(100) BaNb2O6 surface (Pbam, orthorhombic), 9.1 Å thick film | HSE06 | computed band gap Eg 3.8 eV [experimental value: bulk BaNb2O6 (C2221): band gap = 3.77 eV (powder, diffuse reflectance)]
InAl3P3Sb (R3m), Mg substituting for Al (next to 4 P), 1 in 12 | HSE06 (remark: doubtful: it includes the strain energy of another functional's geometry) | energy of substitution 0.4 eV
TiPtAu (I4mm) | TASK | DOS within ~0.2 eV of EF 0.399 states/eV per atom | average Fermi velocity 4.811 10⁵ m/s
ScIn6GaN8 (C2/m, monoclinic), N_i⁰, periodic cell with 32 atoms | LDA (remark: doubtful: the moment doesn't fit the electron count, so bands are partly filled on this k-mesh) | net spin magnetization integrated over the cell 0.875 μ_B | largest local spin magnetic moment μ_spin 0.308 μ_B
(001) SrMg6La5 surface (Immm, orthorhombic), 8.4 Å thick film | PBEsol (remark: doubtful) | DOS within ~0.2 eV of EF 1.356 states/eV per atom
rocksaline MgMoN2, Lu_Mo, site fraction 1/8 | HSE12s (remark: doubtful) | net spin magnetization integrated over the cell 0.778 μ_B | largest local spin magnetic moment μ_spin 0.202 μ_B
CoRhPtAl4 (C2/m) | PBEsol | DOS within ~0.4 eV of EF 0.347 states/eV per atom | E_mix (ref. Co2PtAl4 and Rh2PtAl4, both R-3m) 5.920 meV atom⁻¹
InRhCu10 (Cm) | PET-OMAD-S (machine-learned potential) | formation energy 0.0 eV per atom
CoNi3Al2 (P4mm, tetragonal), Al_Ni⁰ (site 1 of 3), pure-element reservoirs, 24-atom supercell | MACE-MPA-0 (machine-learned potential) | energy of formation -0.4 eV
YPt2Cu (I4/mmm, tetragonal), Lu_Y, site fraction 1/8 | BEEF-vdW | DOS within ~0.4 eV of EF 0.340 states/eV per atom
YFeGe (I4/mmm, tetragonal) | PBEsol | DOS within ~0.4 eV of EF 0.706 states/eV per atom | spin polarization P close to the Fermi level -17.08 % | largest local spin magnetic moment μ_spin 0.385 μ_B
V2CdCl6 (C2/m), sheet, 2 layers | r2SCAN+rVV10 (remark: not the ground state) | valence band maximum below the vacuum level 5.4 eV